Task: estimate the r2SCAN meta-GGA result for Gd3MgRu2 [P4/mmm].
Answer: theoretical density 8.38 g/cm³, energy relative to competing phases 6 meV atom⁻¹, E_coh 4.63 eV per atom and DOS at the Fermi level 0.53 per eV per atom

Q: What does r2SCAN+U give for Fe1 Ge2 Mg1 O6 [C2/c]?
A: The net magnetic moment μ is 0.00 μ_B/atom.

Q: What does a fit to the RPA's screening (on r2SCAN's bands) give for K2CdTe2 (potassium cadmium telluride) [Ibam]?
A: The inverse screening length μ is 1.10 Å⁻¹.

Task: estimate the r2SCAN+rVV10 result for MgIrB (magnesium iridium boride) [P6222].
Answer: compression modulus 197 GPa

Q: What does r2SCAN+rVV10 give for a (10-1)-oriented surface of ordered In0.75Al0.25N [Cm]?
A: The E_surf is 1.75 J m⁻².

When SrBi2Ta2O9 (Cmc21) is measured, the band gap is 3.94 eV (photoconductivity).
Q: What does HSE06 hybrid DFT give for tetragonal SrBi2Ta2O9?
A: The calculated energy gap is 3.70 eV.

Task: estimate the HSE06 hybrid DFT result for TiNb7Si8O32 [I-42m].
Answer: formation enthalpy -2.72 eV per atom

As measured, InF3 (R-3c) has a volume of 15.19 Å³/atom (diffraction).
Q: What does r2SCAN meta-GGA give for InF3 (indium fluoride) [C2/m]?
A: The cell volume per atom is 15.4 Å^3/atom.

Q: What does r2SCAN meta-GGA give for intermetallic Co3Ga2 [P4/mmm]?
A: The formation enthalpy is -0.13 eV per atom.

Q: What does the study of a defect (r2SCAN, along one configuration coordinate) give for the point defect P_S in Ca1 O1 S1 Zn1 [P63mc]?
A: The full width at half maximum of the defect emission at 300 K is 0.49 eV and the Huang-Rhys factor of the defect is 16.3.

Task: estimate the r2SCAN meta-GGA result for intermetallic Fe5Ni6Ga [Immm].
Answer: net magnetic moment μ 1.52 μ_B/atom

Task: estimate the r2SCAN meta-GGA result for a (11-22)-oriented surface of Ta2Ni3Si Laves phase (remark: on (11−22), O next to Ta, H to Ni and Ta).
Answer: r²SCAN barrier height ΔE‡ for dissociating adsorbed H2O 0.35 eV, final-state energy for H2O dissociation onto adjacent sites (r2SCAN) -2.33 eV and r2SCAN transition-state energy for H2O dissociation -0.758 eV

Q: What does r2SCAN meta-GGA give for NaGaTe2 (sodium gallium telluride) [P1] (without spin polarization)?
A: The calculated minimum vertical gap between the valence and conduction bands is 0.83 eV.

Q: What does the study of a defect (r2SCAN+rVV10, against HSE06's band edges, with one trapped carrier's self-interaction removed) give for the point defect Ge_Bi in intermetallic Ba3ScBi3 [Cmce]?
A: The formation energy of the defect with the Fermi level at mid-gap, under growth conditions that favour it is 1.30 eV and the defect formation energy at mid-gap on the lowest-energy site under the most favorable growth conditions is 1.30 eV.

Task: estimate the r2SCAN+rVV10 result for S1 Sb3 Sc5 [P63/mcm].
Answer: theoretical density 5.45 g/cm³, energy relative to competing phases -8 meV atom⁻¹, E_coh 4.92 eV per atom and DOS at the Fermi level 0.60 per eV per atom

Q: What does band alignment (HSE06, as a correction to r2SCAN+rVV10) give for the (010) surface of InNbO4 [P2/c]?
A: The min(CBO, VBO) vs. Si (HSE06) is 1.24 eV, the HSE06 hole injection barrier from silicon at the most stable surface is 2.47 eV and the CBO vs Si (HSE06, most stable facet) is 1.24 eV.

Q: What does r2SCAN meta-GGA give for a (011)-oriented surface of intermetallic Mn3Ru13 [Amm2]?
A: The E_surf is 2.67 J m⁻².

Q: What does HSE06 hybrid DFT give for Zr8O2N3 [R-3m]?
A: The net magnetic moment μ is 0.00 μ_B/atom.

Task: estimate the r2SCAN+rVV10 result for a (001)-oriented surface of Y5Bi4Te (yttrium bismuth telluride) [I4/m].
Answer: electron work function 3.56 eV

Task: estimate the r2SCAN meta-GGA result for CaBi4O9 (calcium bismuth oxide) [P2/c].
Answer: compression modulus 82 GPa

Task: estimate the r2SCAN with spin-orbit coupling result for vacancy-ordered double perovskite Rb2SnBr6 [Fm-3m].
Answer: r²SCAN valence-band split-off gap Δso 0.314 eV, VBM spin splitting (r2SCAN) 0.000 meV, linear spin-splitting coefficient at the valence band maximum (r2SCAN) 0.00 eV Å, relative weight of the Rashba component in the r2SCAN valence-band-edge spin texture 0.00 % and spin splitting at the bottom of the conduction band with the r2SCAN meta-GGA 0.000 meV

Q: What does r2SCAN meta-GGA give for the point defect O_i in As3 N1 Sn2 Zn2 [C2]?
A: The binding energy of an extra oxygen atom to the host lattice is 1.13 eV, the volume occupied by a single inserted O atom is 9.7 Å^3 and the net cell magnetic moment change ΔM for one added O atom is 0.00 μ_B.

Q: What does DD-r2SCANH with spin-orbit coupling give for Ba2 Ge2 Se5 [Pnma]?
A: The calculated energy gap is 2.35 eV.

Task: estimate the r2SCAN meta-GGA result for a (10-1)-oriented surface of Ge5 Se6 [C2/m].
Answer: E_surf 0.14 J m⁻²